First-principles data

ordered Ge0.125Sn0.875 in P-43m, uniaxially strained by +0.8% along [110]; r²SCAN; mass density 5.547 g cm⁻³; mean nearest-neighbor separation 2.753 Å; distance from germanium to the closest atom in its first coordination shell 2.704 Å; longest Ge bond length in the first coordination shell 2.711 Å; average transverse strain -0.202 %
Nb4SbAsN2 in Pc; PBEsol; mass density 8.118 g cm⁻³; mean nearest-neighbor separation 2.239 Å; lattice parameter along the a axis 5.310 Å; b-axis length 8.270 Å; c-axis lattice parameter 6.487 Å; β (conventional cell) 121.1 degrees
Ca2FeNbO6 in P4/mmm; PBEsol; mass density 4.660 g cm⁻³; mean nearest-neighbor separation 2.042 Å; lattice parameter along the a axis 3.881 Å; c-axis lattice parameter 7.685 Å; ⟨d⟩ from the Ca site to its 12 NNs 2.747 Å
CuAu-I-type MnPd; PBE (remark: not the ground state); mass density 8.825 g cm⁻³; mean nearest-neighbor separation 2.711 Å; lattice parameter along the a axis 2.992 Å; c-axis lattice parameter 3.391 Å; ⟨d⟩ from the Pd site to its 12 NNs 2.805 Å; vs measured: a = 2.877, c = 3.585 Å (diffraction)
B2 CoFe in Pm-3m; PBE; mass density 8.302 g cm⁻³; mean nearest-neighbor separation 2.461 Å; lattice parameter along the a axis 2.842 Å; ⟨d⟩ from the Co site to its 12 NNs 2.588 Å; vs measured: density = 8.2 g/cm³ (wairauite), a = 2.857 Å (CsCl type)
NbMoS2Se2 in P-6m2; PBE+D3(BJ); mass density 5.961 g cm⁻³; mean nearest-neighbor separation 2.495 Å; lattice parameter along the a axis 3.290 Å; c-axis lattice parameter 12.21 Å; ⟨d⟩ from the Nb site to its 6 NNs 2.463 Å
TaTiSi in P3212; r²SCAN; mass density 8.946 g cm⁻³; mean nearest-neighbor separation 2.709 Å; lattice parameter along the a axis 4.860 Å; c-axis lattice parameter 6.993 Å; ⟨d⟩ from the Ti site to its 10 NNs 2.774 Å
RbInTe2 in I4/mcm; PBE; mass density 4.923 g cm⁻³; mean nearest-neighbor separation 3.080 Å; lattice parameter along the a axis 9.042 Å; c-axis lattice parameter 7.516 Å; ⟨d⟩ from the Rb site to its 10 NNs 3.834 Å
ZrGeO4 in P-4m2; PBEsol; mass density 5.976 g cm⁻³; mean nearest-neighbor separation 1.951 Å; lattice parameter along the a axis 3.434 Å; c-axis lattice parameter 5.369 Å; ⟨d⟩ from the Ge site to its 4 NNs 1.919 Å
Ni2CoPd in P4/mmm; PBE; mass density 9.682 g cm⁻³; mean nearest-neighbor separation 2.503 Å; lattice parameter along the a axis 2.611 Å; c-axis lattice parameter 7.114 Å; ⟨d⟩ from the Ni site to its 13 NNs 2.634 Å
MnFe3Pt2Co2 in Pmmm; PBEsol; mass density 12.28 g cm⁻³; mean nearest-neighbor separation 2.530 Å; lattice parameter along the a axis 3.615 Å; b-axis length 3.697 Å; c-axis lattice parameter 7.394 Å; ⟨d⟩ from the Co site to its 12 NNs 2.552 Å
Nb2CSb MAX phase in P63/mmc; r²SCAN; mass density 8.309 g cm⁻³; mean nearest-neighbor separation 2.400 Å; lattice parameter along the a axis 3.385 Å; c-axis lattice parameter 12.87 Å; ⟨d⟩ from the Sb site to its 6 NNs 2.892 Å; vs measured: a = 3.329, c = 13.21 Å (powder, X-ray diffraction)
Pt4Mn3Al in Im-3m; PBEsol (remark: not the ground state); mass density 13.95 g cm⁻³; mean nearest-neighbor separation 2.659 Å; lattice parameter along the a axis 6.140 Å; ⟨d⟩ from the Pt site to its 8 NNs 2.659 Å
CaBaTi2O6 in P4/mmm; PBE; mass density 4.952 g cm⁻³; mean nearest-neighbor separation 2.120 Å; lattice parameter along the a axis 3.958 Å; c-axis lattice parameter 7.901 Å; ⟨d⟩ from the Ba site to its 12 NNs 2.850 Å
Sr2Zr2P3Cl3 in Amm2; PBE; mass density 3.685 g cm⁻³; mean nearest-neighbor separation 2.672 Å; lattice parameter along the a axis 6.162 Å; b-axis length 6.225 Å; c-axis lattice parameter 13.09 Å; mean radius of the first coordination shell around the phosphorus site 2.498 Å
RuPd2NiSi4 in Pm; PBEsol; mass density 7.465 g cm⁻³; mean nearest-neighbor separation 2.369 Å; lattice parameter along the a axis 5.607 Å; b-axis length 3.116 Å; c-axis lattice parameter 6.175 Å; β (conventional cell) 90.48 degrees